First-principles data

According to r2SCAN meta-GGA, BaNiSn3 (I4mm) has a lattice parameter a of 4.830 Å, a c-axis length of 10.98 Å, a density of 7.157 g/cm3, an avg. NN distance r_NN of 2.767 Å, a minimum distance from Ni to its nearest neighbors of 2.551 Å and a d_max from Ni to its first coordination shell of 2.612 Å. In the lab, it shows a = 4.82 Å (single crystal, single-crystal X-ray diffraction).
According to r2SCAN meta-GGA, Mg2Zn3STe4 (R3m) (+1% biaxial strain in the (11-20) plane) has a lattice parameter a of 4.334 Å, a c-axis length of 53.36 Å, a density of 4.556 g/cm3, an avg. NN distance r_NN of 2.606 Å, a minimum distance from S to its nearest neighbors of 2.465 Å and a d_max from S to its first coordination shell of 2.591 Å.
At the r2SCAN meta-GGA level, Zr4Si2CN (P-3m1) shows a lattice parameter a of 3.294 Å, a c-axis length of 13.49 Å, a density of 5.859 g/cm3, an avg. NN distance r_NN of 2.426 Å, a minimum distance from Zr to its nearest neighbors of 2.286 Å and a d_max from Zr to its first coordination shell of 2.304 Å.
According to HSE06 hybrid DFT, Al4PAsSb2 (R3m) has a lattice parameter a of 4.151 Å, a c-axis length of 40.81 Å, a density of 3.742 g/cm3, an avg. NN distance r_NN of 2.495 Å, a minimum distance from Sb to its nearest neighbors of 2.598 Å and a d_max from Sb to its first coordination shell of 2.659 Å.
At the r2SCAN meta-GGA level, Ta2Rh2In (I4/mmm) shows a lattice parameter a of 3.136 Å, a c-axis length of 17.16 Å, a density of 13.43 g/cm3 and an avg. NN distance r_NN of 2.717 Å.
At the r2SCAN meta-GGA level, Mg3Hf2TiIr3Ga3 (Imm2) shows a lattice parameter a of 4.464 Å, a unit-cell parameter b of 13.38 Å, a c-axis length of 6.334 Å, a density of 11.09 g/cm3, an avg. NN distance r_NN of 2.687 Å and a minimum distance from Mg to its nearest neighbors of 2.637 Å.
At the r2SCAN meta-GGA level, InGa2AlP4 (P-4m2) (+1% (001) biaxial strain) shows a lattice parameter a of 3.970 Å, a c-axis length of 11.07 Å, a density of 3.855 g/cm3, an avg. NN distance r_NN of 2.401 Å, a minimum distance from P to its nearest neighbors of 2.382 Å and a d_max from P to its first coordination shell of 2.525 Å.
According to GGA-PBEsol, Sr2IrCd (Cm) has a lattice parameter a of 7.971 Å, a unit-cell parameter b of 4.590 Å, a c-axis length of 7.912 Å, a density of 5.843 g/cm3, an avg. NN distance r_NN of 2.949 Å and an average bond length from Cd to its 3 closest atoms of 2.654 Å.
At the r2SCAN meta-GGA level, BaSrAgBi (F-43m) (at 2 GPa) shows a lattice parameter a of 8.082 Å, a density of 6.817 g/cm3, an avg. NN distance r_NN of 3.500 Å, a minimum distance from Ba to its nearest neighbors of 3.500 Å, a d_max from Ba to its first coordination shell of 3.500 Å and a volumetric change of -5.444 %.
According to r2SCAN meta-GGA, YWN3 (Ama2) has a lattice parameter a of 3.746 Å, a unit-cell parameter b of 14.56 Å, a c-axis length of 5.427 Å, a density of 7.066 g/cm3 and an avg. NN distance r_NN of 1.947 Å.
At the r2SCAN meta-GGA level, Ge5Si (P3m1) shows a lattice parameter a of 3.981 Å, a c-axis length of 9.744 Å, a density of 4.857 g/cm3, an avg. NN distance r_NN of 2.426 Å, a minimum distance from Ge to its nearest neighbors of 2.399 Å and a d_max from Ge to its first coordination shell of 2.460 Å.
At the r2SCAN meta-GGA level, MgCd3S4 (P-43m) shows a lattice parameter a of 5.827 Å, a density of 4.110 g/cm3 and an avg. NN distance r_NN of 2.488 Å.
According to HSE06 hybrid DFT, CdZn3O4 (R3m) (-0.8% (11-20) biaxial strain) has a lattice parameter a of 3.286 Å, a c-axis length of 32.65 Å, a density of 6.030 g/cm3, an avg. NN distance r_NN of 1.984 Å, a minimum distance from Cd to its nearest neighbors of 2.132 Å and a d_max from Cd to its first coordination shell of 2.188 Å.
At the r2SCAN meta-GGA level, Cd2Hg3STe4 (Cm) (uniaxial [010] strain of -2.4%) shows a lattice parameter a of 23.69 Å, a unit-cell parameter b of 4.450 Å, a c-axis length of 6.513 Å, a density of 6.886 g/cm3, an avg. NN distance r_NN of 2.717 Å and a minimum distance from Cd to its nearest neighbors of 2.545 Å.
At the r2SCAN+D3(BJ) level, TaNbO2Br4I2 (Cm) shows a lattice parameter a of 14.04 Å, a unit-cell parameter b of 3.834 Å, a c-axis length of 12.09 Å, a density of 5.210 g/cm3, an avg. NN distance r_NN of 2.328 Å and a lattice angle β of the conventional cell of 120.5 deg.
At the r2SCAN meta-GGA level, NbRhCo2 (P4/mmm) shows a lattice parameter a of 3.716 Å, a c-axis length of 3.670 Å, a density of 10.28 g/cm3 and an avg. NN distance r_NN of 2.611 Å.
According to r2SCAN meta-GGA, RbAg2AuS2 (C2/m) has a lattice parameter a of 10.40 Å, a unit-cell parameter b of 5.784 Å, a c-axis length of 5.681 Å, a density of 5.470 g/cm3, an avg. NN distance r_NN of 2.563 Å and a lattice angle β of the conventional cell of 91.76 deg.
According to r2SCAN meta-GGA, Pt2AgGa2 (P-3m1) has a lattice parameter a of 4.362 Å, a c-axis length of 5.204 Å, a density of 12.34 g/cm3 and an avg. NN distance r_NN of 2.528 Å.
At the GGA-PBEsol level, MgCd2STe2 (C2) shows a lattice parameter a of 7.318 Å, a unit-cell parameter b of 4.439 Å, a c-axis length of 9.984 Å, a density of 5.493 g/cm3, an avg. NN distance r_NN of 2.686 Å and an average bond length from S to its 4 closest atoms of 2.597 Å.
At the r2SCAN meta-GGA level, B5N4P (Imm2) shows a lattice parameter a of 2.691 Å, a unit-cell parameter b of 13.60 Å, a c-axis length of 3.802 Å, a density of 3.368 g/cm3 and an avg. NN distance r_NN of 1.608 Å.
At the r2SCAN meta-GGA level, ZrSnO4 (I-4m2) shows a lattice parameter a of 3.969 Å, a c-axis length of 10.72 Å, a density of 5.388 g/cm3 and an avg. NN distance r_NN of 2.058 Å.
At the r2SCAN meta-GGA level, Co2Al2Ge (C2/m) shows a lattice parameter a of 6.834 Å, a unit-cell parameter b of 3.944 Å, a c-axis length of 4.905 Å, a density of 6.141 g/cm3, an avg. NN distance r_NN of 2.409 Å and an average bond length from Ge to its 6 closest atoms of 2.380 Å.
According to r2SCAN meta-GGA, Cr4N (Cmmm) (at 2.5 GPa) has a lattice parameter a of 5.511 Å, a unit-cell parameter b of 6.822 Å, a c-axis length of 2.719 Å, a density of 7.212 g/cm3, an avg. NN distance r_NN of 1.918 Å and a minimum distance from N to its nearest neighbors of 1.912 Å.
At the r2SCAN meta-GGA level, B1 magnesium monoxide shows a lattice parameter a of 4.204 Å, a density of 3.602 g/cm3, an avg. NN distance r_NN of 2.102 Å, a minimum distance from Mg to its nearest neighbors of 2.102 Å and a d_max from Mg to its first coordination shell of 2.102 Å. Experimentally, it has a = 4.21 Å (face-centered cubic, single crystal) and a density of 3.58 g/cm³ (Irtran 5).